{"compound": "NiAg₄Cu₂", "space_group": "I4/mmm", "method": "DFT-r2SCAN", "DOS near EF (about ±0.2 eV) [states/eV per atom]": 0.362}
{"compound": "Nb2CdCl6", "space_group": "C2/m", "method": "HSE06+D3(BJ)", "DOS near EF (about ±0.2 eV) [states/eV per atom]": 0.139}
{"compound": "Ti₂Pt", "space_group": "I4/mmm", "method": "DFT-HSE06", "DOS near EF (about ±0.2 eV) [states/eV per atom]": 0.394, "mean carrier speed at the Fermi energy [10⁵ m/s]": 7.205}
{"compound": "Nb3Co2Cu", "space_group": "P-3m1", "system": "+2% uniaxial strain along [11-20]", "method": "DFT-HSE06", "DOS near EF (about ±0.2 eV) [states/eV per atom]": 0.610, "strain energy per atom [meV atom⁻¹]": 4.208, "σ_uniaxial (tensile > 0) [GPa]": 4.608}
{"compound": "TaNbCo₃Cu", "space_group": "R3m", "system": "(0001) in-plane biaxial strain of -1.5%", "method": "DFT-r2SCAN", "DOS near EF (about ±0.2 eV) [states/eV per atom]": 1.089, "strain energy per atom [meV atom⁻¹]": 8.331, "average in-plane stress (tensile positive) [GPa]": -7.210}
{"compound": "AgY₂Sc", "space_group": "P4/mmm", "system": "fixed MgY₂Sc cell", "method": "MS-B86bl", "DOS near EF (about ±0.2 eV) [states/eV per atom]": 1.748, "mean carrier speed at the Fermi energy [10⁵ m/s]": 2.030}
{"compound": "ordered W₀.₅Mo₀.₅Rh", "space_group": "Pmmm", "method": "LAK", "DOS near EF (about ±0.2 eV) [states/eV per atom]": 0.483}
{"compound": "MnPt3", "space_group": "Pm-3m", "system": "on the lattice of MnFe3", "expt.": "unstrained MnPt3 (Pm-3m): ordered moment 3.6 μB (for Mn, 77 K, neutron diffraction with magnetization)", "method": "r2SCAN+rVV10", "DOS near EF (about ±0.2 eV) [states/eV per atom]": 0.557, "mean carrier speed at the Fermi energy [10⁵ m/s]": 5.387, "spin polarization near the Fermi level [%]": 28.89, "highest spin moment of any atom [μ_B]": 3.816}
{"compound": "MoIrGeSi", "space_group": "P4mm", "method": "DFT-r2SCAN", "DOS near EF (about ±0.2 eV) [states/eV per atom]": 0.545, "mean carrier speed at the Fermi energy [10⁵ m/s]": 5.111, "orientationally averaged unscreened plasma frequency [eV]": 6.290, "bare in-plane plasma frequency ωp,ab [eV]": 6.569, "intraband plasma frequency ωp (E ∥ c) [eV]": 5.692, "orientation-averaged ρλ product [10⁻¹⁶ Ω m²]": 8.254}
{"compound": "Al₄N₂PAs", "space_group": "Pmm2", "method": "r2SCAN+rVV10", "DOS near EF (about ±0.2 eV) [states/eV per atom]": 0.095}
{"compound": "ScGa₂", "space_group": "Cmcm", "method": "DFT-r2SCAN", "DOS near EF (about ±0.2 eV) [states/eV per atom]": 0.511}
{"compound": "CaPtGaAl2", "space_group": "I4mm", "method": "MS2", "DOS near EF (about ±0.2 eV) [states/eV per atom]": 0.401}